{"compound": "TaMo₃", "space_group": "#225", "method": "hybrid DFT (HSE06)", "density of states within about 0.2 eV of the Fermi level [states/eV per atom]": 0.406, "mean Fermi velocity [10⁵ m/s]": 8.339}
{"compound": "CoPt2Ni", "space_group": "Pmm2", "method": "PET-OMat-S (machine-learned potential)", "lowest optical phonon at the zone centre (negative if imaginary) [cm⁻¹]": 90.72}
{"compound": "Nb₂Fe₃Al", "space_group": "#194", "method": "DFT-PBEsol", "density of states within about 0.4 eV of the Fermi level [states/eV per atom]": 0.978, "spin polarisation near the Fermi level [%]": 13.03, "shear modulus (Hill average) [GPa]": 107.8, "Young's modulus (Hill average) [GPa]": 276.2, "elastic constant C11 [GPa]": 399.1, "elastic constant C12 [GPa]": 133.5}
{"compound": "Mn₂Co₃Al", "space_group": "#65", "method": "MACE-MPA-0 (machine-learned potential)", "remark": "without LO-TO splitting", "highest zone-center phonon frequency [cm⁻¹]": 359}
{"compound": "TiGeO₄", "space_group": "#65", "system": "gallium replacing germanium, 1 in 4", "method": "hybrid DFT (HSE06)", "remark": "doubtful: it includes the strain energy of another functional's geometry", "substitution energy [eV]": 2.01}
{"compound": "V₈Mo(1 0 0) slab", "space_group": "#139", "system": "4.5 Å film", "method": "HISS", "work function [eV]": 3.78}
{"compound": "MoO₂Cl₂", "system": "hydrogen replacing oxygen (site 2 of 2) in a sheet, 1 in 8", "method": "DFT (r2SCAN)", "substitution energy [eV]": 3.38}
{"compound": "Ag₅F₃Br₂(1 0 0) slab", "space_group": "#12", "system": "20.6 Å film", "method": "DFT-PBEsol", "work function [eV]": 5.54}
{"compound": "ordered Sn₀.₈Ge₀.₂Se₂", "space_group": "#164", "system": "lead replacing tin (site 2 of 2), 1 in 12", "method": "HSE06+D3(BJ)", "theoretical widest gap near the Fermi level [eV]": 0.688, "theoretical gap between filled and empty levels [eV]": 0.688}
{"compound": "Na₂NiFeF₇", "space_group": "#74", "system": "gallium replacing nickel, 1 in 4", "method": "DFT-PBEsol", "remark": "not the ground state", "net spin moment of the cell [μB]": 25, "largest spin moment on one atom [μB]": 3.918}
{"compound": "TaMnRuGa(1 1 0) slab", "space_group": "#216", "system": "8.5 Å film", "method": "DFT-PBEsol", "mean distance to the nearest neighbour [Å]": 2.535, "distance between the film's outermost nuclei [Å]": 6.858, "shortest distance between two atoms [Å]": 2.437}
{"compound": "Ta3WCo6", "space_group": "P1", "method": "hybrid DFT (HSE06)", "theoretical band gap [eV]": 0.00}
{"compound": "Zr2CuZn6", "space_group": "P-3m1", "system": "(10-10) surface, 9.3 Å film", "method": "hybrid DFT (HSE06)", "remark": "doubtful: it includes the strain energy of another functional's geometry", "surface energy [J/m²]": 1.43}
{"compound": "hexagonal LaBr3", "space_group": "P63/m", "system": "Se substituting for Br, 1 in 18", "experiment": "undoped LaBr3 (P63/m): band gap 5.9 eV", "method": "DFT (r2SCAN)", "theoretical widest gap near the Fermi level [eV]": 2.014, "theoretical gap between filled and empty levels [eV]": 0.927}
{"compound": "Pd4AuSn", "space_group": "C2/m", "system": "(100) surface, 8.4 Å film", "method": "DFT (r2SCAN)", "density of states within about 0.2 eV of the Fermi level [states/eV per atom]": 0.388}
{"compound": "Nb3W", "space_group": "R-3m", "system": "(0001) surface, 5.6 Å film", "method": "SCAN+rVV10", "remark": "doubtful", "density of states within about 0.2 eV of the Fermi level [states/eV per atom]": 0.904}
{"compound": "thortveitite (Sc₂Si₂O₇)", "space_group": "#12", "system": "lithium replacing scandium, 1 in 8", "method": "vdW-DF-cx", "net spin moment of the cell [μB]": 2, "largest spin moment on one atom [μB]": 0.569}
{"compound": "Co₂Ni₃Cu", "space_group": "#164", "system": "neutral nickel vacancy, 36-atom cell", "method": "DFT (r2SCAN)", "density of states within about 0.4 eV of the Fermi level [states/eV per atom]": 0.961, "spin polarisation near the Fermi level [%]": -70.54, "net spin moment of the cell [μB]": 33.38, "largest spin moment on one atom [μB]": 2.021}
{"compound": "ordered Sn₀.₅Si₀.₅", "space_group": "#8", "method": "GFN1-xTB (tight binding)", "volume [Å³ per atom]": 26.8}
{"compound": "Ba2VO4", "space_group": "I4/mmm", "system": "(001) surface, 6.6 Å film", "method": "sX-LDA", "remark": "doubtful: this k-mesh is coarse for a metal", "ionization potential [eV]": 3.98}
{"compound": "Nb₂NiSi₂", "space_group": "#71", "system": "neutral niobium vacancy, 35-atom cell", "method": "DFT (r2SCAN)", "density of states within about 0.4 eV of the Fermi level [states/eV per atom]": 0.397}
{"compound": "Ni₂AuCu(1 0 0) slab", "space_group": "#119", "system": "7.3 Å film", "method": "DFT (LDA)", "remark": "doubtful: it includes the strain energy of another functional's geometry", "surface energy [J/m²]": 2.51}
{"compound": "FeCoPt₄Ni₂", "space_group": "#139", "method": "MACE-MPA-0 (machine-learned potential)", "remark": "without LO-TO splitting", "highest zone-center phonon frequency [cm⁻¹]": 234}
{"compound": "Pt₂Ni", "space_group": "#139", "method": "DFT (r2SCAN)", "formation energy [eV per atom]": -0.12}